Simulation summary

| Formula | Space group | Case | experimental value | Method | Remark | Result |
|---|---|---|---|---|---|---|
| RhPtAg2Al4 intermetallic | P4mm | - | - | vdW-DF-cx | - | density of states within about 0.2 eV of the Fermi level 0.337 states/eV per atom |
| Sr2RuCuZn6 intermetallic | C2/m | - | - | HSE12s | - | computed band gap 0.00 eV |
| HfMo3S6Te2 | P3m1 | - | - | rMS-RPBEl | doubtful: it includes the strain energy of another functional's geometry | formation energy -0.69 eV/atom |
| MgY2Ni9 intermetallic | R3m | - | - | GGA-PBEsol | - | lattice constant a 4.841 Å; lattice constant c 23.67 Å; density 7.573 g/cm³; mean distance to the nearest neighbour 2.499 Å; shortest distance from Ni to its first shell of neighbours 2.391 Å; longest distance from Ni to its first shell of neighbours 2.445 Å |
| niobium molybdenum carbide NbMoC2 | P-6 | - | - | r²SCAN | - | formation energy -0.22 eV/atom |
| La4Mg4N4SO3 | Cm | (001) biaxial strain, ε_∥ = +4.5%, ε_⊥ = 0 | - | HSE | - | computed band gap 1.83 eV |
| Mg3Y3PtCoAl | P-6 | - | - | MACE-MPA-0 (machine-learned potential) | - | shear modulus (Hill average) 21.71 GPa; Young's modulus (Hill average) 58.17 GPa; elastic constant C11 85.06 GPa; elastic constant C12 34.34 GPa; elastic constant C13 60.32 GPa; elastic constant C33 71.44 GPa |
| molybdenum tin oxide MoSnO2 | P3m1 | - | - | HSE | - | computed band gap 0.00 eV |
| Sc2TiC3 | P-3m1 | - | - | r²SCAN | - | density 4.051 g/cm³; mean distance to the nearest neighbour 2.252 Å; lattice constant a 3.213 Å; lattice constant c 7.970 Å; mean distance from the C site to its 6 nearest neighbours 2.284 Å |
| Sc5GeSeS4 | C2/m | - | - | r²SCAN | - | shortest distance from Se to its first shell of neighbours 2.633 Å; longest distance from Se to its first shell of neighbours 2.690 Å |
| Al6In2P5As3 | P3m1 | - | - | rSCAN | - | hole mass (harmonic mean over directions) 0.330 m_e |
| PtCs2C6N6 | P-31m | - | - | HSE | - | computed band gap 7.34 eV |
| NbRh2 intermetallic | Fd-3m | at the lattice parameters of NbCo2 | - | PET-OMat-S (machine-learned potential) | - | shear modulus (Hill average) 230.1 GPa; Young's modulus (Hill average) 611.8 GPa; elastic constant C11 856.9 GPa; elastic constant C12 467.8 GPa; elastic constant C44 257.4 GPa; Poisson's ratio (Hill average) 0.329 |
| sillenite TiBi12O20 | - | - | optical gap = 2.9 eV (sillenite, approximate absorption edge) | GW (G0W0 from PBEsol) | - | computed band gap 3.21 eV |
| strontium sulfide SrS3 | P-42_1m | - | - | r²SCAN | - | computed band gap 1.90 eV |
| molybdenum chromium ruthenium nitride Mo2CrRuN4 | P-3m1 | P-3m1 configuration, 9% heteroatomic pairs | - | r²SCAN | - | density 8.700 g/cm³; mean distance to the nearest neighbour 2.077 Å; lattice constant a 2.824 Å; lattice constant c 22.17 Å |
| indium oxide In2O3 | C2/m | at the lattice parameters of Gd2O3 | unstrained In2O3 (Ia-3): band gap = 2.61 eV | r²SCAN | - | computed band gap 0.52 eV |
| AgLi2AsSeS3 | Cm | +2.4% isotropic strain within the (100) plane | - | HSE | - | longest distance from Ag to its first shell of neighbours 2.689 Å; strain normal to the (100) plane -1.635 % |
| YHf2Al4 intermetallic | I4/mmm | - | - | BEEF-vdW | doubtful: the average over energy may be far from the value at the Fermi level itself, and can even change the other way | density of states within about 0.2 eV of the Fermi level 0.785 states/eV per atom |
| argutite (GeO2) | - | - | C33 = 599.4 GPa (rutile structure, 298 K), C44 = 161.5 GPa (single crystal, ultrasonics), Poisson's ratio = 0.256 (rutile, 293 K, Hill average of single-crystal elastic constants, ultrasonic pulse), longitudinal speed of sound = 8.56 km/s (rutile, 298 K), transverse speed of sound = 4.9 km/s (rutile, 298 K), Debye temperature = 870 K (tetragonal) | GGA-PBEsol | - | elastic constant C33 533.4 GPa; elastic constant C44 142.2 GPa; Poisson's ratio (Hill average) 0.258; longitudinal speed of sound in a polycrystal 8.153 km/s; transverse speed of sound in a polycrystal 4.659 km/s; elastic Debye temperature 729.7 K |
| Rb3KZn2Pb2 intermetallic | Pm | - | - | GGA-PBEsol | - | shear modulus (Hill average) 6.34 GPa; Young's modulus (Hill average) 16.37 GPa; Poisson's ratio (Hill average) 0.291; longitudinal speed of sound in a polycrystal 2.173 km/s; transverse speed of sound in a polycrystal 1.179 km/s |
| cesium mercury thallium chloride CsHgTlCl6 | P312 | - | - | AM05 | doubtful: it includes the strain energy of another functional's geometry | formation energy -0.95 eV/atom |
| ScPO4 | P6222 | - | ScPO4 (I41/amd): volume = 10.43 Å³/atom (diffraction) | HSE | - | volume 17.8 Å³/atom |
| ilmenite-type ZnSiO3 | R-3 | -1% biaxial strain in the (10-10) plane | - | r²SCAN | - | electron effective mass 0.36 m_e |